According to r2SCAN+rVV10, TlInF₂ in P4mm has a formation energy of -1.90 eV per atom. At the r²SCAN level, Sc₃Ge₅ in Fdd2 shows a formation energy of -0.61 eV per atom. At the r²SCAN level, HfNb₂Ru₅B₂ in Cmmm shows a formation energy of -0.62 eV per atom. At the r²SCAN level, Sc₆Ni₅ in Immm shows a formation energy of -0.40 eV per atom. At the r2SCAN+rVV10 level, Ca2SeI2 in R-3m shows a formation energy of -2.03 eV per atom. At the r²SCAN level, Y₂Au₆Al₃ in R3̄c shows a formation energy of -0.73 eV per atom. At the r²SCAN level, CrFe₁₄Si in Cmmm shows a formation energy of -0.03 eV per atom. At the r²SCAN level, Ti₆Mn₅Fe in Immm shows a formation energy of -0.14 eV per atom. At the r²SCAN level, La₁₂Ni₅Bi in Immm shows a formation energy of -0.32 eV per atom. At the r2SCAN+rVV10 level, Y4GeBiTe2 in P2/m shows a formation energy of -1.41 eV per atom. According to r²SCAN, CsKCdF₄ in I4mm has a formation energy of -2.75 eV per atom. According to r²SCAN, CeNiRhSi₂ in P4/nmm has a formation energy of -1.00 eV per atom. At the r²SCAN level, MoIr₂Si₃ in Pmc2₁ shows a formation energy of -0.53 eV per atom. According to r²SCAN, KNa₃MoO₅ in C2/m has a formation energy of -2.07 eV per atom. At the r²SCAN level, HfTi₄Ir in C2/m shows a formation energy of -0.41 eV per atom. Experiment gives Co2FeGe (Fm-3m) a formation enthalpy of -46 kJ/mol (give or take 0.022, at 298 K, by direct synthesis calorimetry). According to r²SCAN, Heusler Co2FeGe in Fm-3m has a formation energy of -0.20 eV per atom. At the r²SCAN level, Er₅Ru₁₉P₁₂ in P6̄2m shows a formation energy of -0.94 eV per atom. According to r2SCAN+rVV10, AgInGa₂Br₈ in P3̄ has a formation energy of -0.83 eV per atom. According to r2SCAN+rVV10, C₆H₆Cl₅NZr in P2₁/c has a formation energy of -0.66 eV per atom. Experiment gives SnS (Pnma) a formation enthalpy of -100 kJ/mol (298 K). According to r2SCAN+rVV10, SnS in R3m has a formation energy of -0.43 eV per atom. At the r2SCAN+rVV10 level, C₁₅H₁₆ClN₃O₄ in P1̄ shows a formation energy of -0.08 eV per atom. At the r2SCAN+rVV10 level, LuTeCl in Pmmn shows a formation energy of -1.99 eV per atom. At the r2SCAN+rVV10 level, C10H10N4OS in P-1 shows a formation energy of -0.05 eV per atom. At the r2SCAN+rVV10 level, Cs₄LaCe₃Se₈ in R3̄m shows a formation energy of -2.04 eV per atom.